Benchmark for C12H8F12I2N2 (P-1)

Volume: expt.: 12.85 Å³/atom (90 K, diffraction) | calculated: r2SCAN+rVV10 12.22 Å³/atom